Computed values

formula & space group & case & functional & remark & computed band gap [eV] & expt. \\
\hline
Sc3Cd3As3SeS2 & Cm, no. 8 & - & evGW@r2SCAN & - & 2.49 & - \\
Ag2HgSiSe4 & I-42m & - & HSE06 & - & 0.90 & - \\
NdCsO2 & R-3m, no. 166 & P = 2 GPa & r²SCAN & - & 1.34 & - \\
K2MnF2Cl4 & I4/mmm & - & evGW0@r2SCAN & - & 4.50 & - \\
4H-SiC & P63mc & +3% biaxial strain in the (10-10) plane & AM05 & - & 1.69 & unstrained SiC (4H, P63mc): band gap 3.1 eV (298 K) \\
Ta2AgLiO6 & R3, no. 146 & - & B3LYP & - & 4.23 & - \\
Zn3AuPt2 & P4/mmm, no. 123 & - & MS0 & - & 0.00 & - \\
MgSe & P42/mnm, no. 136 & - & DD-r2SCANH & - & 4.49 & MgSe (zincblende, F-43m): band gap 4.0 eV \\
SiSe2 & I-42d, no. 122 & - & PBEsol & - & 2.26 & SiSe2 (phase not stated): band gap 2.4 eV \\
Au2Ni4MnMgN2 & I4/mmm, no. 139 & (100)-plane biaxial strain: -3%, cell clamped out of plane & HSE03 & not the ground state & 0.00 & - \\
Li2KSbS4 & I-42m, no. 121 & - & r2SCAN+D4 & - & 2.57 & - \\
VNbO5 & Ama2, no. 40 & - & HLE16 & - & 1.95 & - \\
GaHg3Sr & I4mm, no. 107 & +1.5% [100] uniaxial strain & LDA & - & 0.00 & - \\
Rb2Li2ThO4 & C2/m & - & DD-r2SCANH & - & 5.85 & - \\
InLaS3 & Pnma, no. 62 & - & HSE06 & - & 2.45 & - \\
bismuthinite (Bi2S3) & Pnma, no. 62 & under +1.2% shear between [010] and [100] & r2SCAN+D3(BJ) & - & 1.65 & unstrained Bi2S3 (Pnma): band gap 1.3 eV (direct) \\
SnSi3 & R3m, no. 160 & biaxially strained by -1.6% in the (0001) plane & HSE06 & - & 0.50 & - \\
HgRb4P2 & R-3m, no. 166 & - & PBEsol+D3(BJ) & - & 0.93 & - \\
Pd2CdCu3 & P4/mmm & - & HISS & - & 0.00 & - \\
SrAl & Cmcm & - & HSE06 & - & 0.00 & - \\
ZrSeH2 & R3m, no. 160 & in the unit cell of ZrSH2 & TASK & - & 0.73 & - \\
ZrSi4C5 & P3m1 & on the lattice of TiSi4C5 & PBEsol+SOC & - & 1.03 & - \\
La2YO3 & P-3m1 & -1.2% biaxial strain in the (0001) plane & PBEsol & - & 0.00 & - \\
BaCaIrAgN & Imma & +0.5% biaxial strain in the (001) plane & HISS+SOC & - & 0.00 & - \\
BaGe2I6 & R-3m, no. 166 & - & HISS & - & 2.67 & - \\
Ga5Ti3 & Pmmm, no. 47 & - & AM05 & - & 0.00 & - \\
Heusler MnCo2Sb & Fm-3m, no. 225 & P = 1.5 GPa & PBEsol & - & 0.00 & - \\
ZnMgO2 & Cmmm, no. 65 & - & revPBE0 & - & 4.53 & ZnMgO2 (alloy, P63mc): band gap 4.5 eV (film) \\
OsSi4P4 & P1 & -1.5% uniaxial strain along [010] & HISS & - & 2.37 & - \\
CdBaO2 & Pnma, no. 62 & in the unit cell of SrCdO2 & r²SCAN & - & 1.66 & - \\
Al2CaSe4 & I-42m, no. 121 & - & TASK & - & 3.68 & - \\
Cd2SrBa3S6 & Cm, no. 8 & - & HISS & - & 3.52 & - \\